- Ga5BN4P2 (space group P3m1): PET-OMAD-S (machine-learned potential) G_VRH 79.28 GPa, Young's modulus (Voigt–Reuss–Hill average) 201.4 GPa, elastic stiffness constant C11 246.9 GPa, elastic stiffness constant C12 100.2 GPa, elastic stiffness constant C13 73.10 GPa, elastic stiffness constant C33 334.1 GPa
- AlBGaSb3 (space group P3m1, trigonal): PET-MAD-S 1.6 (machine-learned potential) G_VRH 36.67 GPa, Young's modulus (Voigt–Reuss–Hill average) 91.40 GPa, elastic stiffness constant C11 106.3 GPa, elastic stiffness constant C12 35.36 GPa, elastic stiffness constant C13 28.02 GPa, elastic stiffness constant C33 149.0 GPa
- I3Sb (space group P-31m, trigonal): PBE+D3(BJ) G_VRH 6.43 GPa, Young's modulus (Voigt–Reuss–Hill average) 16.25 GPa, elastic stiffness constant C11 27.66 GPa, elastic stiffness constant C12 8.13 GPa, elastic stiffness constant C13 4.49 GPa
- Ba2LaNbO6 (space group C2/m, monoclinic): SevenNet-0+D3(BJ) (machine-learned potential) G_VRH 38.99 GPa, Young's modulus (Voigt–Reuss–Hill average) 105.5 GPa, Poisson's ratio from the Hill-averaged bulk and shear moduli 0.353, v_L (polycrystal) 5.305 km/s, shear sound speed (polycrystalline) 2.525 km/s, θ_D from the mean sound velocity 333.1 K
- As2AuBaIn (space group P3m1, trigonal): optB88-vdW (remark: doubtful) G_VRH 14.05 GPa, Young's modulus (Voigt–Reuss–Hill average) 38.28 GPa, elastic stiffness constant C11 83.20 GPa, elastic stiffness constant C12 49.77 GPa, elastic stiffness constant C13 23.63 GPa, elastic stiffness constant C33 66.43 GPa
- Al4PAs3 (space group Pmm2): GGA-PBEsol G_VRH 40.82 GPa, Young's modulus (Voigt–Reuss–Hill average) 103.8 GPa, Poisson's ratio from the Hill-averaged bulk and shear moduli 0.272, hardness (Vickers, empirical estimate) 6.164 GPa, v_L (polycrystal) 6.206 km/s
- MoO9W2 (space group Cmmm, orthorhombic): PET-OMat-S (machine-learned potential) G_VRH 107.5 GPa, Young's modulus (Voigt–Reuss–Hill average) 264.6 GPa, Poisson's ratio from the Hill-averaged bulk and shear moduli 0.231, v_L (polycrystal) 7.527 km/s, shear sound speed (polycrystalline) 4.450 km/s, θ_D from the mean sound velocity 588.7 K
- rock-salt PbTe (space group Fm-3m, cubic): GGA-PBEsol G_VRH 27.67 GPa, Young's modulus (Voigt–Reuss–Hill average) 68.94 GPa, elastic stiffness constant C11 127.5 GPa, elastic stiffness constant C12 4.07 GPa, elastic stiffness constant C44 15.07 GPa, Poisson's ratio from the Hill-averaged bulk and shear moduli 0.246; vs lab value: shear modulus 22.6 GPa, Young's modulus 58 GPa, C11 107.95 GPa (altaite, 298 K), C12 7.68 GPa (rock salt, single crystal), C44 13.2 GPa (300 K), Poisson's ratio 0.27 (cubic, polycrystal, 293 K, isotropic average from single-crystal data)
- CSi5 (space group P3m1, trigonal): PET-OMAD-S (machine-learned potential) G_VRH 58.06 GPa, Young's modulus (Voigt–Reuss–Hill average) 146.8 GPa, elastic stiffness constant C11 169.5 GPa, elastic stiffness constant C12 52.55 GPa, elastic stiffness constant C13 64.97 GPa, elastic stiffness constant C33 249.2 GPa
- C3NTi4 (space group Pm-3m, cubic): MACE-MPA-0 (machine-learned potential) G_VRH 209.8 GPa, Young's modulus (Voigt–Reuss–Hill average) 506.9 GPa, elastic stiffness constant C11 610.6 GPa, elastic stiffness constant C12 128.7 GPa, elastic stiffness constant C44 191.3 GPa
- rock-salt SnTe (space group Fm-3m): GGA-PBEsol G_VRH 31.24 GPa, Young's modulus (Voigt–Reuss–Hill average) 76.98 GPa, elastic stiffness constant C11 139.0 GPa, elastic stiffness constant C12 2.30 GPa, elastic stiffness constant C44 17.35 GPa, Poisson's ratio from the Hill-averaged bulk and shear moduli 0.232; vs lab value: shear modulus 20.8 GPa (isotropic average of measured elastic constants), Young's modulus 51.2 GPa (ultrasonic pulse echo), C11 109.3 GPa (298 K), C12 7.5 GPa (298 K), C44 11.72 GPa (298 K), Poisson's ratio 0.3 (ultrasonic pulse echo)
- ordered In1.5Al0.5O3 (space group R3, rhombohedral): SevenNet-l3i5+D3(BJ) (machine-learned potential) G_VRH 74.19 GPa, Young's modulus (Voigt–Reuss–Hill average) 194.5 GPa, elastic stiffness constant C11 306.3 GPa, elastic stiffness constant C12 151.2 GPa, elastic stiffness constant C13 106.1 GPa, elastic stiffness constant C33 230.4 GPa
- B4CoFe3 (space group Pm, monoclinic): PET-OMat-S (machine-learned potential) G_VRH 144.1 GPa, Young's modulus (Voigt–Reuss–Hill average) 365.5 GPa, Poisson's ratio from the Hill-averaged bulk and shear moduli 0.268, v_L (polycrystal) 8.013 km/s, shear sound speed (polycrystalline) 4.513 km/s, θ_D from the mean sound velocity 750.2 K
- CrO4Ta (space group Pmn21, orthorhombic): GGA-PBEsol G_VRH 57.71 GPa, Young's modulus (Voigt–Reuss–Hill average) 140.1 GPa, maximum spin magnetic moment on a single atom 2.276 Bohr magnetons; vs lab value: CrO4Ta (alloy, P42/mnm): shear modulus 107 GPa, Young's modulus 268 GPa
- zinc-blende InN: GFN1-xTB (tight binding) G_VRH 30.82 GPa, Young's modulus (Voigt–Reuss–Hill average) 81.62 GPa, elastic stiffness constant C11 110.4 GPa, elastic stiffness constant C12 60.97 GPa, elastic stiffness constant C44 35.71 GPa, Poisson's ratio from the Hill-averaged bulk and shear moduli 0.324
- CoPdSi2 (space group P21, monoclinic): PET-OMat-S (machine-learned potential) G_VRH 53.19 GPa, Young's modulus (Voigt–Reuss–Hill average) 145.4 GPa
- HgNaSc2Te4 (space group P4/mmm, tetragonal): PET-OMAD-S (machine-learned potential) G_VRH 22.51 GPa, Young's modulus (Voigt–Reuss–Hill average) 59.41 GPa, elastic stiffness constant C11 110.2 GPa, elastic stiffness constant C12 19.86 GPa, elastic stiffness constant C13 31.23 GPa, elastic stiffness constant C33 110.0 GPa
- ordered Sn0.625Ge0.125Si0.25 (space group Cm, monoclinic): GFN1-xTB (tight binding) G_VRH 19.13 GPa, Young's modulus (Voigt–Reuss–Hill average) 51.80 GPa, Poisson's ratio from the Hill-averaged bulk and shear moduli 0.354, hardness (Vickers, empirical estimate) 2.889 GPa, v_L (polycrystal) 4.051 km/s, shear sound speed (polycrystalline) 1.928 km/s
- Ruddlesden-Popper HfO4Sr2 (space group I4/mmm, tetragonal), under 4 GPa: PET-OMAD-S (machine-learned potential) G_VRH 80.08 GPa, Young's modulus (Voigt–Reuss–Hill average) 203.3 GPa, elastic stiffness constant C11 312.0 GPa, elastic stiffness constant C12 53.44 GPa, elastic stiffness constant C13 80.56 GPa, elastic stiffness constant C33 268.9 GPa
- HfPtS4 (space group P2/m, monoclinic): optB88-vdW G_VRH 22.98 GPa, Young's modulus (Voigt–Reuss–Hill average) 57.83 GPa, Poisson's ratio from the Hill-averaged bulk and shear moduli 0.258
- HfS4Sn (space group P-3m1, trigonal): PBE+D3(BJ) G_VRH 25.52 GPa, Young's modulus (Voigt–Reuss–Hill average) 62.58 GPa, elastic stiffness constant C11 137.2 GPa, elastic stiffness constant C12 30.22 GPa, elastic stiffness constant C13 10.27 GPa
- C8Hf2Ta3V3 (space group Pm, monoclinic): PET-OMAD-S (machine-learned potential) G_VRH 166.7 GPa, Young's modulus (Voigt–Reuss–Hill average) 413.6 GPa
- GaN (space group P63/mmc), at 10 GPa: PET-OMat-S (machine-learned potential) G_VRH 92.03 GPa, Young's modulus (Voigt–Reuss–Hill average) 239.6 GPa, elastic stiffness constant C11 381.0 GPa, elastic stiffness constant C12 209.2 GPa, elastic stiffness constant C13 136.7 GPa, elastic stiffness constant C33 212.0 GPa; vs lab value: GaN (P63mc) at ambient pressure: shear modulus 123 GPa (isotropic average of measured elastic constants), Young's modulus 295 GPa (nanoindentation)
- B4Hf3V (space group Pm, monoclinic): PET-OMat-S (machine-learned potential) G_VRH 158.5 GPa, Young's modulus (Voigt–Reuss–Hill average) 375.4 GPa, Poisson's ratio from the Hill-averaged bulk and shear moduli 0.184, v_L (polycrystal) 6.138 km/s, shear sound speed (polycrystalline) 3.820 km/s, θ_D from the mean sound velocity 547.0 K
- argutite (GeO2): PBE+D3 G_VRH 104.8 GPa, Young's modulus (Voigt–Reuss–Hill average) 264.8 GPa, elastic stiffness constant C11 225.2 GPa, elastic stiffness constant C12 147.9 GPa, elastic stiffness constant C13 133.1 GPa; vs lab value: shear modulus 150.9 GPa (rutile, 293 K, Hill average of single-crystal elastic constants, ultrasonic pulse), Young's modulus 378 GPa (tetragonal, isotropic average), C11 337.2 GPa (rutile structure, 298 K), C12 188.2 GPa (single crystal, ultrasonics), C13 187.4 GPa (single crystal, ultrasonics)
- Mn2Pd5Pt (space group P4/mmm, tetragonal): PET-OMat-S (machine-learned potential) G_VRH 52.76 GPa, Young's modulus (Voigt–Reuss–Hill average) 141.3 GPa, elastic stiffness constant C11 181.9 GPa, elastic stiffness constant C12 128.3 GPa, elastic stiffness constant C13 128.5 GPa, elastic stiffness constant C33 181.7 GPa
- monoclinic InSe: rev-vdW-DF2 G_VRH 14.45 GPa, Young's modulus (Voigt–Reuss–Hill average) 36.47 GPa, relative total energy (R3m phase taken as zero) 7.28 meV/atom, Poisson's ratio from the Hill-averaged bulk and shear moduli 0.261
- GaSb (space group Immm, orthorhombic): GGA-PBEsol (remark: doubtful: differences from other cells or methods may come from unequal k-meshes, smearings or other settings) G_VRH 32.83 GPa, Young's modulus (Voigt–Reuss–Hill average) 83.91 GPa; vs lab value: GaSb (cubic, F-43m): Young's modulus 76 GPa (298 K); GaSb (zincblende, F-43m): shear modulus 35.4 GPa (isotropic polycrystal average)
- Ni2PbZn (space group Fm-3m, cubic), lattice parameters set to Ni2ZnGe values: PET-OMat-S (machine-learned potential) G_VRH 48.88 GPa, Young's modulus (Voigt–Reuss–Hill average) 138.7 GPa, elastic stiffness constant C11 310.2 GPa, elastic stiffness constant C12 270.8 GPa, elastic stiffness constant C44 88.35 GPa, Poisson's ratio from the Hill-averaged bulk and shear moduli 0.419
- matlockite ClFPb (space group P4/nmm, tetragonal): LDA G_VRH 23.88 GPa, Young's modulus (Voigt–Reuss–Hill average) 64.12 GPa, elastic stiffness constant C11 99.32 GPa, elastic stiffness constant C12 54.39 GPa, elastic stiffness constant C13 54.49 GPa
- GeN4SiSn (space group Cm, monoclinic): PET-OMat-S+D3(BJ) (machine-learned potential) G_VRH 161.1 GPa, Young's modulus (Voigt–Reuss–Hill average) 388.6 GPa
- Ga2Ru2Th (space group I4/mmm, tetragonal): PET-OMat-S (machine-learned potential) G_VRH 29.02 GPa, Young's modulus (Voigt–Reuss–Hill average) 81.33 GPa, elastic stiffness constant C11 181.8 GPa, elastic stiffness constant C12 138.1 GPa, elastic stiffness constant C13 95.44 GPa, elastic stiffness constant C33 213.1 GPa